| formula | symmetry | case | method | remark | highest phonon wavenumber at q = 0 (without LO–TO splitting) [cm⁻¹] | lab value |
|---|---|---|---|---|---|---|
| half-Heusler TiNiSi | - | (110) biaxial strain, ε = -2.4% | PET-MAD-S 1.6 (machine-learned potential) | without LO-TO splitting | 394 | - |
| AgCu2In | F-43m | - | PET-OMat-S (machine-learned potential) | without LO-TO splitting | 164 | - |
| CaF2-type CoSi2 | - | -2.25% biaxial strain in (110), no Poisson relaxation | GFN1-xTB (tight binding) | without LO-TO splitting | 386 | - |
| trigonal Sr3MgNb2O9 | P-3m1 | lattice fixed to that of Ba3MgNb2O9 | PBE | without LO-TO splitting | 764 | - |
| MgZr2O5 | Cmcm | - | rigid-ion Morse (force field) | without LO-TO splitting | 899 | - |
| trigonal ordered WSe1.75Te0.25 | P3m1 | - | GFN1-xTB (tight binding) | without LO-TO splitting | 311 | - |
| tetragonal ordered Mg0.5Zn0.5O | P4/mmm | (001) biaxial strain, ε = +3% | PBE | without LO-TO splitting | 521 | - |
| cubic perovskite CsCdF3 | Pm-3m | (001) biaxial strain, ε = +2% | r2SCAN | without LO-TO splitting | 415 | - |
| trigonal ordered Si0.5Ge0.5 | P-3m1 | - | revPBE | without LO-TO splitting | 460 | Si0.5Ge0.5 (diamond-type random alloy, Fd-3m): highest zone-centre phonon 490 cm⁻¹ (film, 300 K, Raman scattering) |
| cubic NbO2 | Fm-3m | pressure: 6 GPa | PBEsol | without LO-TO splitting | 540 | - |
| cubic TaMoCo4 | F-43m | - | PET-OMat-S (machine-learned potential) | without LO-TO splitting | 371 | - |
| monoclinic ZnIn6SiN8 | Pm | - | MACE-MPA-0+D3(BJ) (machine-learned potential) | without LO-TO splitting | 768 | - |